First-principles data

| crystal | symmetry | system | method | remark | result | observed |
|---|---|---|---|---|---|---|
| Nb3Tc2 | I4/mmm | - | r2SCAN meta-GGA | - | weighted surface energy γ̄ (Wulff shape) 2.853 J/m2; proportion of the equilibrium particle surface occupied by the dominant facet type 40 %; flatness of the crystal's equilibrium form 1; elongation of the Wulff polyhedron 1; sphericity of the equilibrium crystal shape 0.96; 5 nm particle formation energy 0.007 eV atom⁻¹ | - |
| Fe3Al2Si | P-3m1 | - | r2SCAN meta-GGA | - | mass density 6.17 g/cm³; decomposition energy (negative if stable) 66 meV per atom; E_coh 4.51 eV atom⁻¹; DOS at EF 0.46 per eV per atom | - |
| TiB12 | Fm-3m | (110) slab | r2SCAN+rVV10 | perhaps lowered by a distortion | surface energy σ 2.98 J/m2 | - |
| Pd8Al21 | I41/a | - | r2SCAN meta-GGA | - | volume per atom 15.5 A^3/atom | - |
| triclinic FeVO4 | P-1 | - | r2SCAN+U | - | bulk elastic modulus 97 GPa | bulk modulus 80 GPa (give or take 4, by x-ray diffraction under pressure, on a single crystal) |
| Mo3Si4 | I4/mmm | (110) surface | r2SCAN meta-GGA | - | work function 4.33 eV | - |
| TiGeTe4 | Cmc21 | - | r2SCAN+rVV10, with faces that a learned potential relaxed and DFT didn't | - | E_form of a 5 nm particle from MLFF-relaxed slabs not re-relaxed in DFT -0.338 eV atom⁻¹ | - |
| SrTi5O11 | P21/c | - | r2SCAN meta-GGA | - | bulk elastic modulus 130 GPa | - |
| LaIr2 | Fd-3m | - | r2SCAN meta-GGA | - | mass density 15.22 g/cm³; decomposition energy (negative if stable) -116 meV per atom; E_coh 6.84 eV atom⁻¹; DOS at EF 0.31 per eV per atom | - |
| YZrCo6 | R3m | - | r2SCAN meta-GGA | - | total magnetic moment per atom 0.96 μB/atom | - |
| MnPd7 | Fm-3m | (111) slab | RPBE | - | non-dissociative O2 adsorption energy with the RPBE functional -0.77 eV | - |
| ZrTa2C3 | Immm | - | r2SCAN meta-GGA | - | elastic shear modulus 215 GPa; elastic modulus 521 GPa | - |
| PdSn7W8O32 | C2 | - | r2SCAN meta-GGA | - | bulk elastic modulus 82 GPa | - |
| Cu5Ge2Se7 | C2 | (20-1) surface | r2SCAN meta-GGA | - | surface energy σ 0.44 J/m2 | - |
| CuMnTe4O10 | P42/nbc | - | r2SCAN+U | - | bulk elastic modulus 54 GPa | - |
| α-zirconium | P63/mmc | (20-21) slab | r2SCAN+rVV10 | - | surface energy σ 2.00 J/m2 | Zr (α (hcp), P63/mmc): mean surface energy 1.9 J/m² |